Q: What does HSE06 give for RuCuF5 (space group Imm2)?
A: The computed least direct gap is 0.55 eV.

Task: estimate the HSE06 result for bixbyite-type Pr2O3 (remark: 4f levels left out).
Answer: computed least direct gap 5.08 eV

Task: estimate the HSE06 result for C3H9Cl2N5 (space group P-1).
Answer: computed least direct gap 5.04 eV and computed band gap with spin-orbit coupling 5.00 eV

Task: estimate the HSE06 result for Sc2CeLi3Te6 (space group C2/m).
Answer: computed least direct gap 1.47 eV

Q: What does HSE06 give for NiHfGe (space group F-43m)?
A: The computed least direct gap is 1.70 eV, the computed band gap with spin-orbit coupling is 0.65 eV and the computed least direct gap with spin-orbit coupling is 1.49 eV.

Task: estimate the HSE06 result for ScY2LaSe6 (space group R3).
Answer: computed least direct gap 2.91 eV and computed band gap with spin-orbit coupling 2.62 eV

Q: What does HSE06 give for PtEu2H4 (space group I4/mmm)?
A: The computed least direct gap is 0.71 eV.

Task: estimate the HSE06 result for PuLaCl6 (space group P-6).
Answer: computed least direct gap 3.43 eV

Task: estimate the HSE06 result for Cs2TiO8P2 (space group Pnma).
Answer: computed least direct gap 5.66 eV and computed band gap with spin-orbit coupling 5.64 eV

Task: estimate the HSE06 result for K2F3 (space group Imma).
Answer: computed least direct gap 2.97 eV

Q: What does HSE06 give for AuSe4S2Cl2 (space group P-1)?
A: The computed least direct gap is 1.17 eV and the computed band gap with spin-orbit coupling is 1.04 eV.

Q: What does r2SCAN give for K2EuWO8P (space group Ibca)?
A: The computed least direct gap is 0.70 eV and the computed band gap with spin-orbit coupling is 0.68 eV.

Q: What does HSE06 give for PuGdH2I4 (space group P-6m2)?
A: The computed least direct gap is 2.98 eV.

Q: What does HSE06 give for defect stannite Ga2ZnSe4?
A: The computed least direct gap is 2.09 eV, the computed band gap with spin-orbit coupling is 1.95 eV and the computed least direct gap with spin-orbit coupling is 1.95 eV.
Experimentally, it has a band gap of 2.32 eV (defective stannite, single crystal, 298 K, optical absorption) and a band gap of 2.44 eV (defective stannite, single crystal, 0 K, temperature-dependent optical absorption).

Q: What does HSE06 give for Al5CuSe8 (space group C2)?
A: The computed least direct gap is 2.27 eV and the computed band gap with spin-orbit coupling is 2.25 eV.

Task: estimate the HSE06 result for Ni2AgF6 (space group P-1).
Answer: computed least direct gap 2.04 eV

Task: estimate the HSE06 result for CdCa2TeO6 (space group P21/c).
Answer: computed least direct gap 3.77 eV, computed band gap with spin-orbit coupling 3.78 eV and computed least direct gap with spin-orbit coupling 3.78 eV
In experiments on CdCa2TeO6 (P21/c), the band gap is 3.9 eV (powder, diffuse reflectance).

Q: What does HSE06 give for Ba2PtAmO6 (space group C2/m)?
A: The computed least direct gap is 2.13 eV.

Q: What does HSE06 give for CdTeBr6 (space group C2/m)?
A: The computed least direct gap is 2.87 eV, the computed band gap with spin-orbit coupling is 2.47 eV and the computed least direct gap with spin-orbit coupling is 2.66 eV.

Q: What does HSE06 give for AgKCl2 (space group P21/c)?
A: The computed least direct gap is 3.78 eV and the computed band gap with spin-orbit coupling is 3.63 eV.

Q: What does GW (G0W0@r²SCAN) give for Al2Zn5S8 (space group I-4m2)?
A: The computed least direct gap is 4.09 eV, the quasiparticle weight at valence top is 0.78, the quasiparticle weight at conduction bottom is 0.81, the computed band gap with spin-orbit coupling is 4.07 eV and the computed least direct gap with spin-orbit coupling is 4.07 eV.

Task: estimate the HSE06 result for InMnPb2Br8 (space group P2/m).
Answer: computed least direct gap 0.82 eV

Q: What does HSE06 give for Cs3TbDy2Se6 (space group C2/m) (remark: 4f levels left out)?
A: The computed least direct gap is 3.03 eV.

Task: estimate the r²SCAN+rVV10 result for Rb5CmO4 (space group Pmmn).
Answer: computed least direct gap 1.33 eV